When URhP2 (P4/nmm) is calculated with PBEsol+SOC, the calculated band gap is 0.00 eV.
When GdAgSe2 (I41md) (at 1.5 GPa) is calculated with GGA-PBEsol, the change in volume is -4.413 %.
When Ba2IrAu (R3m) (+2.4% equibiaxial strain in (0001)) is calculated with GGA-PBEsol, the mean Fermi velocity is 2.223 10⁵ m/s, the energy relative to the unstrained cell is 12.17 meV/atom and the mean in-plane stress, positive in tension is 2.236 GPa.
We ran r²SCAN on Ga4As3Bi (P-43m) and found that its volume is 24.9 Å³/atom.
We ran GGA-PBEsol on rhombohedral Lu6MoO12 (R-3) (remark: doubtful) and found that its mean electron mass is 2.48 m_e.
We ran CAM-B3LYP on α-NbO2 (I41/a) and found that its volume is 11.7 Å³/atom. As measured, it has a volume of 11.69 Å³/atom (diffraction).
When B4PBiSb2 (Pmm2) is calculated with HSE, the calculated band gap is 0.54 eV.
We ran GGA-PBEsol on TiTa2NiSi4 (Pmm2) (at 1.5 GPa) and found that its longest distance from Ti to its first shell of neighbours is 2.875 Å and its change in volume is -0.926 %.